First-principles data

Y3As2 (R-3m) / r2SCAN meta-GGA / formation energy -1.38 eV per atom
Ir$_{3}$Ga$_{2}$Al (P4/mmm) / DFT (PBEsol) / elastic constant C33 312.7 GPa / elastic constant C44 87.40 GPa / Poisson's ratio (Hill average) 0.363 / longitudinal speed of sound in a polycrystal 4.776 km/s / transverse speed of sound in a polycrystal 2.217 km/s / elastic Debye temperature 311.2 K
Ca$_{5}$NbO$_{6}$ (C2/m) / DFT (PBEsol) (remark: without LO-TO splitting) / highest zone-center phonon 434 cm⁻¹
LaNiO3 (R-3c) / HSEsol / volume 10.9 Å³ per atom; vs experiment: volume 11.25 Å³/atom (diffraction)